Calculated properties

Formula  Space group  Case  Functional  Remark  Result  experimental value
As4 In5 P1  No. 44  -  HSE06 hybrid DFT  -  calculated E_g^dir 0.578 eV  -
Al2 C1 Mn2 Y1  No. 123  substitutional Si impurity at the C site (SiC), 1 in 4  r2SCAN meta-GGA  -  substitutional energy -0.15 eV  -
Co1 Sn4  No. 68  (110) surface, 8.2 Å film  HSEsol  -  workfunction 4.44 eV  -
monoclinic LaTaO4  P21/c  C substituting for O (site 4 of 4), 1 in 16  HSE06 hybrid DFT  -  calculated maximum bandgap in the neighbourhood of the Fermi energy 2.334 eV; calculated highest occupied to lowest unoccupied eigenvalue gap 2.334 eV; net spin magnetisation per cell 2 μ_B; largest on-site spin moment 1.104 μ_B  -
D019 MoRh3  No. 194  -  PBEsol+DMFT  -  largest persistent d-electron local moment in the paramagnet 0.078 μ_B; largest instantaneous d-shell moment m_inst 1.791 μ_B; quasi-particle mass in units of the bare band mass 1.164  -
Cu2 S4 Tl2 Zr1  No. 12  neutral S vacancy defect (VS) (3-fold site), 27-atom cell  r2SCAN meta-GGA  -  calculated maximum bandgap in the neighbourhood of the Fermi energy 0.587 eV; calculated highest occupied to lowest unoccupied eigenvalue gap 0.587 eV  -
I6 Nb1 V1  No. 162  -  N12  doubtful: the moment doesn't fit the electron count, so bands are partly filled on this k-mesh  largest on-site spin moment 2.143 μ_B  -
Pb7 S5 Se2  No. 2  (010) surface, 8.5 Å film  WC  -  conduction band minimum below the vacuum level 3.78 eV  -
zinc-blende gallium monophosphide  -  substitutional Na impurity at the Ga site (NaGa), 12.5% Na  r2SCAN meta-GGA  -  ⟨d_NN⟩ (dopant site, 4-fold coordination) 2.778 angstrom; atomic volume change ΔΩ/Ω_0 1.056 %  -
Mo1 Nb1 Ti1  No. 156  -  DFT (PBEsol)  -  formation energy per atom -0.08 eV atom⁻¹  -
C3 Ta2 Y2  No. 2  neutral C vacancy defect (VC) (next to 3 Ta and 3 Y), 35-atom cell, from the pure elements  MACE-MPA-0 (machine-learned potential)  -  energy of formation 2.10 eV  -
La1 O1 Sn1  -  thin (100)-oriented layer, about 10 Å thick (on the ordered crystal's own axes), with Gd for the outermost La  HSE06 hybrid DFT  -  spin polarization around the Fermi energy -0.48 %; largest on-site spin moment 6.907 μ_B  -
Ir4 Nb5 Rh1  No. 123  (101) surface, 8.4 Å film  r2SCAN meta-GGA  -  surface energy per unit area 2.85 J/m²  -
Sn5S6Se4  P-3m1  neutral S vacancy (site 2 of 3), 45-atom cell  HSE06+D3(BJ)  -  calculated maximum bandgap in the neighbourhood of the Fermi energy 1.009 eV; calculated highest occupied to lowest unoccupied eigenvalue gap 1.009 eV  undoped SnS1.2Se0.8 (alloy, P-3m1): band gap 1.71 eV (300 K, piezoreflectance)
Pt1 S6 Sn1 Ti1  No. 8  neutral Pt interstitial (Pt_i), 27-atom cell, from the pure elements  rVV10  -  energy of formation 0.94 eV  -
F3 K1 Li2  No. 139  -  HSE06 hybrid DFT  -  atomic volume 11.6 Å³ per atom  -
diarsenic tritelluride  No. 2  substitutional S impurity at the As site (SAs), 1 in 14  PBEsol+D3(BJ)  doubtful: it includes the strain energy of another functional's geometry  substitutional energy 0.85 eV  -
ReO3  P6/mmm  (10-10) surface, 12.3 Å film  vdW-DF-cx  -  workfunction 6.50 eV  ReO3 (Pm-3m): work function 6.75 eV (film, polycrystalline)
F6 Pb1 Zn1  No. 148  (11-20) surface, 13.1 Å film  HISS+SOC  -  calculated band gap 4.98 eV  -
Co1 Ir8  No. 139  (100) surface, 4.0 Å film  LDA+SOC  -  calculated band gap 0.00 eV  -
Al2 C4 Ta5 W1  No. 164  neutral C-on-Al antisite defect (CAl), 48-atom cell, from the pure elements  r2SCAN+SOC  doubtful: it includes the strain energy of another functional's geometry  energy of formation 3.90 eV  -
Al3 V2  No. 213  (110) surface, 9.4 Å film  MVS  -  workfunction 4.31 eV  -
Mg2 Pd9 Ta1  No. 123  neutral Pd vacancy defect (VPd) (site 3 of 4), 24-atom cell, from the pure elements  HSE06 hybrid DFT  doubtful: it includes the strain energy of another functional's geometry  energy of formation 1.59 eV  -
Fe4 Rh5 Zn1  No. 123  (110) surface, 4.2 Å film  DFT (PBEsol)  -  electronic density of states near the Fermi level (within about 0.2 eV) 0.893 states/eV per atom; spin polarization around the Fermi energy -18.84 %; largest on-site spin moment 3.253 μ_B  -